DFT results

CdI2-type SiS₂ (No. 164)
functional: rev-vdW-DF2
volume: 18.3 A^3/atom
lab value: SiS2 (I-42d): volume = 21.34 Å³/atom (diffraction)

Au₃CsTe₂ (No. 164)
functional: MS2
remark: doubtful: it includes the strain energy of another functional's geometry
formation energy per atom: -0.30 eV atom⁻¹

NiRaBr₆ (No. 166)
functional: MVS
calculated band gap: 0.00 eV

ZrTiTa4Mo6 (C2/m), at 5 GPa
functional: EAM (force field)
volume: 16.5 A^3/atom

Ag₃Co₃O₄ (No. 166)
functional: DFT (LDA)
remark: not the ground state
magnetic moment per atom: 0.67 μB per atom

alpha-Pt₂Si
functional: DFT (r2SCAN)
frequency of the lowest Γ-point optical mode (negative values denote imaginary frequencies): 136.9 cm^-1
basal-plane resistivity due to electron-phonon scattering at room temperature: 4.691 μΩ-cm
phonon-limited electrical resistivity ρ_c at room temperature: 3.426 μΩ-cm
electron-phonon coupling strength λ: 0.265
electron mean free path at room temperature: 35.82 nm
lab value: Pt2Si (I4/mmm): resistivity = 35.2 μΩ cm (film, 295 K, four-point probe)

SnLa₂SrO₆ (No. 148)
functional: WC
volume: 15.7 A^3/atom

BiGaMg₂O₆ (No. 146), biaxially strained by -1.5% in the (101̄0) plane
functional: mBEEF
E_strained − E_unstrained: 4.594 meV/atom
average in-plane stress (tensile positive): -4.647 GPa

ordered Ca₀.₂₅Sr₀.₇₅S (No. 65)
functional: hybrid DFT (HSE06)
remark: without LO-TO splitting
top zone-centre optical mode: 262 cm^-1

Al₂BPAs₂ (No. 156), at a pressure of 3 GPa
functional: DFT (r2SCAN)
calculated band gap: 0.72 eV

Sn₂Zn₂CaBa (No. 164)
functional: PET-OMat-S (machine-learned potential)
remark: doubtful: it relaxed to a cell whose proportions differ from the given one's by over 8%
shear modulus (VRH average): 23.47 GPa
isotropic Young's modulus in the Voigt–Reuss–Hill (VRH) scheme: 57.78 GPa
stiffness matrix element C11: 87.28 GPa
stiffness matrix element C12: 18.12 GPa
stiffness matrix element C13: 26.89 GPa
stiffness matrix element C33: 34.03 GPa

YRu2GeAs (I4mm)
functional: DFT (r2SCAN)
volume: 17.5 A^3/atom

WCrSi2C4 (P3m1), on the lattice of WMoSi2C4
functional: HISS
magnetic moment per atom: 0.31 μB per atom

NiPtFe (No. 107)
functional: hybrid DFT (HSE06)
remark: doubtful: it relaxed to a cell whose proportions differ from the given one's by over 8%
volume: 13.1 A^3/atom

IrCa₂B (No. 160)
functional: DFT-PBEsol
frequency of the lowest Γ-point optical mode (negative values denote imaginary frequencies): 102.0 cm^-1
basal-plane resistivity due to electron-phonon scattering at room temperature: 14.85 μΩ-cm
phonon-limited electrical resistivity ρ_c at room temperature: 43.61 μΩ-cm
electron-phonon coupling strength λ: 0.318
electron mean free path at room temperature: 10.80 nm

HfAg₂LiNaS₄ (No. 111)
functional: vdW-DF3-opt1
compression modulus: 32 GPa

InGeI₂Br (No. 8)
functional: DFT-PBEsol
remark: without LO-TO splitting
top zone-centre optical mode: 177 cm^-1

hcp Cu (P63/mmc)
functional: PET-OMAD-S (machine-learned potential)
shear modulus (VRH average): 53.01 GPa
isotropic Young's modulus in the Voigt–Reuss–Hill (VRH) scheme: 142.4 GPa
stiffness matrix element C11: 226.8 GPa
stiffness matrix element C12: 132.7 GPa
stiffness matrix element C13: 93.06 GPa
stiffness matrix element C33: 267.1 GPa
lab value: Cu (Fm-3m): shear modulus = 48 GPa (polycrystal, 293 K), Young's modulus = 117 GPa (bulk material)

MoIr2Cu (I4/mmm)
functional: DFT-PBEsol
stiffness matrix element C13: 255.0 GPa
stiffness matrix element C33: 448.9 GPa
stiffness matrix element C44: 151.5 GPa
directionally averaged bare plasma frequency: 5.433 eV
unscreened plasma energy in the basal plane: 5.159 eV
c-axis Drude plasma frequency: 5.942 eV

CuBaGe₃ (No. 42)
functional: PET-MAD-S 1.6 (machine-learned potential)
volume: 21.1 A^3/atom

ZrNi3 (Fmmm)
functional: DFT (r2SCAN)
lattice constant a: 5.247 Å
unit cell dimension b: 5.246 Å
unit-cell edge length c: 7.489 Å
theoretical density: 8.613 g/cm^3
average nearest-neighbour interatomic distance: 2.623 Å
mean interatomic distance between zirconium and its 12 nearest neighbouring atoms: 2.631 Å
lab value: ZrNi3 (P63/mmc): density = 8.3 g/cm³

Zn₂Sc (No. 227)
functional: PET-MAD-S 1.6 (machine-learned potential)
compression modulus: 75 GPa

Cu₂AgMg₃ (No. 164)
functional: PET-OMat-S (machine-learned potential)
stiffness matrix element C44: 27.62 GPa
isotropic Poisson ratio (VRH): 0.292
speed of sound (longitudinal, polycrystalline): 4.580 km s⁻¹
v_t (polycrystal): 2.484 km s⁻¹
θ_D from elastic constants: 323.7 K

NaAgLiRhH6 (P3m1)
functional: hybrid DFT (HSE06)
calculated band gap: 2.94 eV

LiLuTe2 (P3m1)
functional: hybrid DFT (HSE06)
average electron effective mass: 0.54 m₀

AgCrHf (No. 129)
functional: DFT (r2SCAN)
theoretical density: 11.28 g/cm^3
average nearest-neighbour interatomic distance: 2.705 Å
lattice constant a: 2.965 Å
unit-cell edge length c: 11.33 Å
average Cr-site bond length (14 nearest neighbors): 2.846 Å

cubic Al₃Ti
functional: DFT (r2SCAN)
mean density of states in a window of roughly ±0.2 eV centred on E_F: 0.558 states/eV per atom
Fermi velocity averaged over the Fermi surface: 5.277 10⁵ m/s
directionally averaged bare plasma frequency: 6.041 eV
product of resistivity and electron mean free path, averaged over directions: 9.342 10⁻¹⁶ Ω m²

PtTiSi (No. 216), biaxially strained by +0.5% in the (001) plane
functional: hybrid DFT (HSE06)
calculated band gap: 1.58 eV

AlNaSe₂ (No. 5), -1.2% axial strain in the [010] direction
functional: DFT-PBEsol
volume: 36.4 A^3/atom
lab value: unstrained AlNaSe2 (C2/c): volume = 24.88 Å³/atom (diffraction)

PtZnScMg (No. 99)
functional: hybrid DFT (HSE06)
remark: doubtful: it includes the strain energy of another functional's geometry
formation energy per atom: -0.74 eV atom⁻¹

AlGa₄As₂N₃ (No. 1)
functional: DFT (r2SCAN)
theoretical density: 5.545 g/cm^3
average nearest-neighbour interatomic distance: 2.050 Å
lattice constant a: 4.933 Å
unit cell dimension b: 5.970 Å
unit-cell edge length c: 6.058 Å
mean interatomic distance between nitrogen and its 4 nearest neighbouring atoms: 1.996 Å

ZnHgCd₄Te₆ (No. 156)
functional: Stillinger-Weber (force field)
shear modulus (VRH average): 18.99 GPa
isotropic Young's modulus in the Voigt–Reuss–Hill (VRH) scheme: 49.89 GPa
stiffness matrix element C11: 73.61 GPa
stiffness matrix element C12: 33.27 GPa
stiffness matrix element C13: 29.02 GPa
stiffness matrix element C33: 72.33 GPa